First-principles data

| Crystal | Space group | System | Method | Remark | Computed lowest direct bandgap [eV] | experimental value |
|---|---|---|---|---|---|---|
| MgGeP2 | I-42d | - | GGA-PBEsol | - | 1.391 | MgGeP2 (sphalerite, F-43m): band gap = 2.0 eV |
| RbKCl2 | P4/mmm | - | HSEsol | - | 6.562 | - |
| PdSeS | Pca21 | (100) surface, 8.5 Å film | GGA-PBEsol | doubtful: the gap is so narrow that the bands may be crossed or inverted | 0.109 | bulk PdSeS (alloy, Pbca): band gap = 0.65 eV |
| InSe | R3m | atomically thin sheet, 1 monolayer | PBE+D3(BJ) | - | 1.750 | bulk InSe (rhombohedral, R3m): smallest direct gap = 1.35 eV |
| Al5P3As2 | - | (100) film, about 8 Å thick ({110} on the underlying cubic axes), with Sb for the outermost As | HSE06 hybrid DFT | - | 1.909 | - |
| MgSiO3 | C2/m | - | HSE06@PBE | - | 6.599 | MgSiO3 (enstatite, Pbca): band gap = 8.8 eV (300 K, normal-incidence specular reflectance) |
| tetragonal AgGaS2 | - | - | PBE0@PBE | - | 2.656 | band gap = 2.7 eV (300 K, thermal gap) |
| GaAl2As2P | Cm | (0 1 0)-oriented surface, 4.0-Å-thick slab | HSE06@PBE | - | 2.799 | - |
| wurtzite AlP | P63mc | (10-10)-oriented surface, 6.7-Å-thick slab | MS2 | - | 2.611 | bulk AlP (F-43m): smallest direct gap = 3.6 eV (298 K) |
| 3R-MoS2 | R3m | sheet, 1 layer | LDA (VWN) | - | 1.782 | - |
| Sn4SeS7 | P3m1 | atomically thin sheet, 1 monolayer | PBE+D3 | - | 1.382 | - |
| Sn3S2Se4 | C2/m | - | HSE06@PBE | - | 1.802 | - |
| GeAsSe | Pnna | atomically thin sheet, thickness of 2 layers | HSE06 hybrid DFT | - | 2.554 | - |
| α-quartz SiO2 | P3121 | (10-10) surface, 10.0 Å film | GGA-PBEsol | - | 3.863 | bulk SiO2 (P42/mnm): optical gap = 8.75 eV (single crystal, 290 K, optical absorption threshold) |
| MgO | - | (110)-cut slab, ca. 12 Å thick | HSE06@PBE | - | 3.714 | - |
| Ga2AlP3 | I-4m2 | (1 0 0)-oriented surface, 7.7-Å-thick slab | HSE06@PBE | - | 2.576 | - |
| TeSe | C2 | (1 0 0)-oriented surface, 22.3-Å-thick slab | HSE06@PBE | - | 0.855 | bulk Se0.5Te0.5 (alloy, P3121): optical gap = 0.75 eV (approximate, nominal composition, optical absorption) |
| SnPtSe4 | P2/c | atomically thin sheet, 1 monolayer | r2SCAN+rVV10 | - | 1.653 | - |
| LaAgOS | P4/nmm | (1 0 0)-oriented surface, 12.3-Å-thick slab | GGA-PBE | - | 1.137 | - |
| Al2PAs | R3m | - | GGA-PBE | - | 2.203 | - |
| NaSb | P21/c | - | PW91 | - | 0.644 | band gap = 0.82 eV |
| MgCdSSe | P3m1 | (11-20) surface, 6.2 Å film | PBE0@PBE | - | 3.883 | - |
| Sc2S2Se | I-4m2 | - | PBE0 | - | 2.078 | - |
| theta-Al2O3 | - | (1 0 0)-oriented surface, 11.6-Å-thick slab | HSE06@PBE | - | 6.424 | bulk Al2O3 (α (sapphire), R-3c): band gap = 8.8 eV |
| zinc-blende ZnS | F-43m | - | HSE06@PBE | - | 3.319 | band gap = 3.6 eV (sphalerite) |
| AlTaO4 | Pbcn | (0 1 0)-oriented surface, 16.9-Å-thick slab | HSE06@PBE | - | 5.242 | - |
| chalcopyrite CuGaS2 | - | - | r2SCAN meta-GGA | - | 1.256 | band gap = 2.33 eV |
| orthorhombic MgGeN2 | - | - | r2SCAN+D3(BJ)-ATM | - | 3.401 | MgGeN2 (Pna21): band gap = 4.28 eV (film, optical transmittance) |
| wurtzite AlSb | - | - | HSE06@PBE | - | 1.589 | AlSb (zincblende, F-43m): smallest direct gap = 2.22 eV |
| Ga4AlP5 | Imm2 | (1 0 0)-oriented surface, 3.9-Å-thick slab | r2SCAN meta-GGA | - | 2.307 | - |
| Sc4GaN5 | C2/m | (110) surface, 11.9 Å film | GGA-PBEsol | - | 0.882 | - |
| KSr2AsI2 | P-6m2 | - | HSE06@PBE | - | 1.696 | - |